Formula; Symmetry; System; Method; Remark; Result; measured
orthorhombic Ba2YTaF12; C222; under uniaxial strain of +1% in the [010] direction; HSE06@PBE; -; calculated smallest direct gap 7.350 eV; -
trigonal AgInP2C2; P-3m1; under 3 GPa; DFT-PBE; -; density of states within about 0.2 eV of the Fermi level 0.202 states/eV per atom; -
tetragonal CoNiSnSi; P4mm; (001)-plane biaxial strain: -1.5%, cell clamped out of plane; DFT-r2SCAN; -; calculated band gap 0.00 eV; -
orthorhombic Al6PAs3Sb2; Pmm2; under uniaxial strain of +1.2% in the [010] direction; r²SCAN+rVV10; -; calculated band gap 1.01 eV; -
InAuPdSb; F-43m; -; DFT-r2SCAN; -; "density of states within about 0.2 eV of the Fermi level 0.704 states/eV per atom; mean Fermi velocity 5.542 10⁵ m/s"; -
trigonal GaAl5As6; P3m1; -; PET-MAD-S 1.6+D3(BJ) (machine-learned potential); -; volume 22.6 Å³ per atom; -
trigonal YBiAl2O6; P-3m1; -; DFT-PBE; -; volume 12.6 Å³ per atom; -
hexagonal molybdenum phosphide (MoP); P63/mmc; B4-type starting model; TPSS; doubtful: it includes the strain energy of another functional's geometry; energy relative to the WC type structure 704.2 meV/atom; -
monoclinic Cs2RbCrO3; P21/c; -; PBE+U; -; formation energy -1.67 eV per atom; -
TiSn5N8; F-43m; -; DFT-PBEsol; -; calculated smallest direct gap 1.083 eV; -
tetragonal BaPbIrO4; I4mm; -; DFT-r2SCAN; doubtful: it includes the strain energy of another functional's geometry; formation energy -1.55 eV per atom; -
Sn2Si3Ge5; I-4m2; +3% biaxial strain in the (100) plane; DFT-PBEsol; -; "energy relative to the unstrained cell 16.80 meV/atom; mean in-plane stress, positive in tension 3.479 GPa"; -
rhombohedral Sc2InAl2N5; R-3m; -; DFT-PBEsol; -; formation energy -1.28 eV per atom; -
MgMnZnN3; Cc; -1.2% biaxial strain in the (100) plane; DFT-PBE; -; "longest distance from Mg to its first shell of neighbours 2.108 Å; strain normal to the (100) plane 1.047 %"; -
rhombohedral Ti2S3Te; R-3m; -; DFT-PBE; -; density of states within about 0.4 eV of the Fermi level 0.326 states/eV per atom; -
tetragonal strontium stannate; -; -; PET-MAD-S 1.6 (machine-learned potential); -; volume 13.3 Å³ per atom; SrSnO3 (Pnma): volume = 13.13 Å³/atom (diffraction)